Calculated properties

HSE06 run on In2MnZnF6 (space group Fm-3m), ε = -3% along [110], all other strain components zero finished: theoretical band gap = 3.58 eV
GW (G0W0 from HSE06) run on BaGe3O4 (space group P-62c), (10-10) biaxial strain, ε∥ = +2.4%, ε⊥ = 0 finished: theoretical band gap = 3.83 eV
r2SCAN run on InGa2Al3As6 (space group P3m1), uniaxial [11-20] strain of -0.8% finished: theoretical band gap = 0.98 eV
HSE03 run on Pd8Cu (space group I4/mmm) finished: theoretical band gap = 0.00 eV
HISS run on AuZnGa2 (space group Cmcm) finished: theoretical band gap = 0.00 eV
HSE06 run on MnCoPd2Pt8 (space group I4mm) finished: theoretical band gap = 0.00 eV
r²SCAN+D3(BJ) run on C8H6Se2 (space group P2_1/c), under 1.5 GPa pressure finished: theoretical band gap = 2.34 eV
HSE06 run on Cs2Ca2H2Cl3F (space group Cmme) finished: theoretical band gap = 4.82 eV
PBEsol run on BaCdTiSe4 (space group P2_1/m), biaxial ε∥ = +2%, (100) plane finished: theoretical band gap = 1.24 eV
r2SCAN run on KLaSn2O6 (space group I-42m), biaxial ε∥ = +2%, (001) plane finished: theoretical band gap = 2.12 eV
HSE06 run on TaO2 (tantalum(IV) oxide) (space group I4_1/amd) finished: theoretical band gap = 0.00 eV; vs measured: TaO2 (P42/mnm): band gap = 0.3 eV (film, spectroscopic ellipsometry)
HSE06 run on Sn4Ge4SeSTe6 (space group Pm) finished: theoretical band gap = 0.58 eV
PBEsol run on HfTaGe (space group P4/nmm), at 2.5 GPa finished: theoretical band gap = 0.00 eV
HSE12s run on CaSe (calcium monoselenide) (space group P6_3/mmc) finished: theoretical band gap = 2.53 eV; vs measured: CaSe (NaCl type, Fm-3m): band gap = 3.85 eV (single crystal, 2 K, indirect, X conduction band to Gamma valence band)
HSE06 run on Nb6Fe7 mu phase finished: theoretical band gap = 0.00 eV
PBEsol+DMFT run on MgRuGa (space group Cmcm) finished: theoretical band gap = 0.00 eV
HISS run on TiSiC2 (space group P-4m2) finished: theoretical band gap = 2.25 eV
r2SCAN run on LaTiO3 (lanthanum titanium trioxide) (space group P3m1) finished: theoretical band gap = 0.00 eV; vs measured: LaTiO3 (Pnma): band gap = 0.1 eV (300 K, optical conductivity)
LDA run on Fe3Sn (space group Pm-3n) finished: theoretical band gap = 0.00 eV
HSE06+D3(BJ) run on C26H12S8 (space group P-1), under 1 GPa pressure finished: theoretical band gap = 1.92 eV
HSE03 run on RbHg4Bi3 (space group P4/mmm) finished: theoretical band gap = 0.00 eV
GW (G0W0 from r²SCAN) run on BiAs3Se6 (space group P21/m), -1.5% biaxial strain in the (001) plane finished: theoretical band gap = 0.96 eV
Hartree-Fock run on Hg5ZnS4Te2 (space group P3m1), on the lattice of Cd5ZnS4Te2 finished: theoretical band gap = 4.83 eV
r²SCANh run on Ag3P11 (space group Cm), -2% biaxial strain in the (100) plane finished: theoretical band gap = 1.37 eV